Calculated properties

We ran r²SCAN+rVV10 on MoVAgS$_4$ (#51) and found that its net magnetization is 0.00 μB/atom.
When Al$_2$NbTi$_3$ (#164) is calculated with r²SCAN, the volume per atom is 16.6 Å^3/atom.
When BiSb3Te6 (R3m) is calculated with HSE, the calculated E$_g$^dir is 0.59 eV and the calculated E$_g$^SOC is 0.08 eV. Experiment gives BiSb3Te6 (alloy, R-3m) a band gap of 0.17 eV (FTIR absorption edge).
When a neutral missing Ir atom in Ir$_2$FeW (#63) is calculated with r²SCAN, the change in total supercell magnetisation on introducing a vacancy is 0.10 μB.
We ran r²SCAN on a (100)-oriented AuBa$_2$I$_3$ surface (#11) and found that its surface energy per unit area is 0.20 J/m².
When V$_3$Se$_3$I (#156) is calculated with r²SCAN+D4, the modulus of rigidity (G) is 22 GPa and the Young modulus is 55 GPa.
We ran r²SCAN+U ΔSCF, scaled to measurement on SrBaSiO$_4$ (#19) and found that its estimated energy of the first Ce³⁺ 4f–5d absorption band is 3.55 eV.
When Ir$_7$W (#225) is calculated with r²SCAN, the bulk elastic modulus is 377 GPa.
When Zr$_4$C$_3$S (#194) is calculated with r²SCAN, the bulk elastic modulus is 195 GPa.
When Os$_2$WNb$_5$ (#152) is calculated with r²SCAN, the modulus of rigidity (G) is 115 GPa and the Young modulus is 299 GPa.
When a (11$\bar{2}$0)-oriented HfCaSr$_3$O$_6$ surface (#167) is calculated with r²SCAN, the surface energy per unit area is 0.94 J/m².
We ran r²SCAN+rVV10 on YPS4 (I41/acd) and found that its volume per atom is 22.5 Å^3/atom. Experiment gives it a volume of 22.47 Å³/atom (diffraction).